1. YGa (space group Cmcm): optB88-vdW mean atomic volume 23.9 Å³/atom [measured: volume 23.79 Å³/atom (diffraction)]
2. Nb₂W₅ (space group R3̄m): DFT-LDA mean atomic volume 15.9 Å³/atom
3. Ga₃PO₇ (space group R3m): BEEF-vdW mean atomic volume 11.6 Å³/atom [measured: volume 10.98 Å³/atom (293 K, diffraction)]
4. Li₂CdSiSeTe₃ (space group Cm): r2SCAN+rVV10+SOC mean atomic volume 28.2 Å³/atom
5. CaCuTeF (space group P4/nmm): GGA-PBEsol mean atomic volume 18.2 Å³/atom
6. BaPt2Al2 (space group I4/mmm): r²SCAN mean atomic volume 21.7 Å³/atom
7. monoclinic As2Se3 (space group P21/c), +2.25% biaxial strain in the (010) plane: rVV10 mean atomic volume 27.5 Å³/atom [measured: unstrained As2Se3 (P21/c): volume 25.62 Å³/atom (diffraction)]
8. Y2ScAlN4 (space group Pmmm): PET-MAD-S 1.6 (machine-learned potential) mean atomic volume 12.6 Å³/atom